{"formula": "La2BiO2", "sg": "I4/mmm, tetragonal", "case": "vanadium atom occupying a La lattice site, 1-in-10 replacement", "xc": "r2SCAN+rVV10", "substitution energy [eV]": 4.19}
{"formula": "BaLa2Se3", "sg": "P-3m1, trigonal", "case": "neutral Va_Se (next to 3 Ba and 3 La), pure-element reservoirs, 24-atom supercell", "xc": "HSE06 hybrid DFT", "remark": "doubtful: it includes the strain energy of another functional's geometry", "defect formation energy [eV]": 4.82}
{"formula": "K2NaH3Cl6", "sg": "C2/m, monoclinic", "xc": "r2SCAN meta-GGA", "volume [Å³/atom]": 27.8}
{"formula": "TaS2H", "sg": "R3m, rhombohedral", "xc": "MACE-MPA-0+D3(BJ) (machine-learned potential)", "lowest optical phonon at the zone centre (negative if imaginary) [cm⁻¹]": 239.6}
{"formula": "ceria (CeO2)", "sg": "Fm-3m, cubic", "case": "(111) surface, film thickness 15.6 Å", "xc": "TASK", "theoretical smallest direct gap [eV]": 2.493, "observed": "bulk CeO2 (cubic fluorite, Fm-3m): smallest direct gap = 3.27 eV (powder, UV-vis absorption)"}
{"formula": "Li2AgTlCl6", "sg": "R3, rhombohedral", "case": "In_Tl, 1-in-4 replacement", "xc": "r2SCAN meta-GGA", "lattice constant a [Å]": 6.539, "lattice constant c [Å]": 17.98, "mean distance from the doped site to its 6 nearest neighbours [Å]": 2.541, "change in volume per atom [%]": -0.587}
{"formula": "KZrSe2F", "sg": "P21/m", "case": "(010) surface, 3.8 Å film", "xc": "HLE16", "ionization energy [eV]": 7.02}
{"formula": "InMnGaF6", "sg": "P312", "xc": "PET-OMat-S (machine-learned potential)", "elastic constant C44 [GPa]": 9.75, "Poisson's ratio (Hill average)": 0.337, "longitudinal speed of sound in a polycrystal [km/s]": 3.587, "transverse speed of sound in a polycrystal [km/s]": 1.778, "elastic Debye temperature [K]": 229.6}
{"formula": "Al2WO6", "sg": "P-31m, trigonal", "xc": "DFT-LDA", "theoretical widest gap near the Fermi level [eV]": 2.360, "theoretical gap between filled and empty levels [eV]": 2.360}
{"formula": "V2W3CN4", "sg": "P3m1, trigonal", "case": "neutral Va_C, pure-element reservoirs, 40-atom supercell", "xc": "r2SCAN meta-GGA", "defect formation energy [eV]": 2.55}
{"formula": "(100)-oriented MnBiS2Br surface", "sg": "C2/m, monoclinic", "case": "film thickness 12.5 Å", "xc": "DFT-LDA", "remark": "not the ground state; doubtful: it includes the strain energy of another functional's geometry", "surface energy [J/m2]": 0.56}
{"formula": "TeO2", "sg": "C2/c", "case": "Bi substituting for Te, 1 in 8", "xc": "DFT-LDA", "remark": "doubtful: it includes the strain energy of another functional's geometry", "substitution energy [eV]": 0.60}
{"formula": "(110)-oriented VIrAl2 surface", "sg": "Fm-3m, cubic", "case": "film thickness 4.3 Å", "xc": "HLE17", "theoretical band gap [eV]": 0.00}
{"formula": "Cs2N3Br", "sg": "P4/mbm, tetragonal", "case": "neutral Va_Cs, 24-atom simulation cell", "xc": "HSE06 hybrid DFT", "theoretical widest gap near the Fermi level [eV]": 4.775, "theoretical gap between filled and empty levels [eV]": 0.261, "net spin moment of the cell [μB]": 1, "largest spin moment on one atom [μB]": 0.068}
{"formula": "MnGa4Al", "sg": "I4/mcm, tetragonal", "case": "neutral O_i, pure-element reservoirs, 24-atom supercell", "xc": "HSE06 hybrid DFT", "remark": "doubtful: it includes the strain energy of another functional's geometry", "defect formation energy [eV]": -1.09}
{"formula": "Pd2Au2Cu", "sg": "C2/m, monoclinic", "xc": "optB88-vdW", "density of states within about 0.2 eV of the Fermi level [states/eV per atom]": 0.359}
{"formula": "Pt2Bi3Te", "sg": "P-3", "case": "Pb substituting for Pt (next to 6 Bi), 1 in 12", "xc": "rev-vdW-DF2", "density of states within about 0.4 eV of the Fermi level [states/eV per atom]": 0.462}
{"formula": "B2S2O9", "case": "neutral Va_B in a sheet, 52-atom simulation cell", "xc": "HSE12s", "remark": "doubtful", "electron affinity [eV]": 8.97}
{"formula": "ScPdAuCu", "sg": "I-4m2, tetragonal", "case": "Ni_Pd, 1-in-8 replacement", "xc": "HSE06 hybrid DFT", "density of states within about 0.4 eV of the Fermi level [states/eV per atom]": 0.314}
{"formula": "Sr2Au3Ga6", "sg": "P31m, trigonal", "case": "neutral Va_Ga (3-fold site), 33-atom simulation cell", "xc": "HSE06 hybrid DFT", "density of states within about 0.4 eV of the Fermi level [states/eV per atom]": 0.338}
{"formula": "Ti2MoAl3", "case": "(100) thin film, ~8 Å thick, indexed on the ordered crystal's axes", "xc": "r2SCAN meta-GGA", "density of states within about 0.2 eV of the Fermi level [states/eV per atom]": 0.536}
{"formula": "Ba6NiCu", "sg": "P-31c", "xc": "TM", "density of states within about 0.4 eV of the Fermi level [states/eV per atom]": 1.020}
{"formula": "LaCu4Ga6", "sg": "P-6m2", "case": "Cd substituting for Ga (12-fold site), 1 in 18", "xc": "r2SCAN meta-GGA", "density of states within about 0.4 eV of the Fermi level [states/eV per atom]": 0.297}
{"formula": "CaMn2C2", "sg": "Fddd, orthorhombic", "xc": "PET-OMat-S (machine-learned potential)", "shear modulus (Hill average) [GPa]": 74.14, "Young's modulus (Hill average) [GPa]": 194.5, "highest zone-centre vibration of the computed cell [cm⁻¹]": 687.3, "Poisson's ratio (Hill average)": 0.312, "longitudinal speed of sound in a polycrystal [km/s]": 7.402, "transverse speed of sound in a polycrystal [km/s]": 3.871}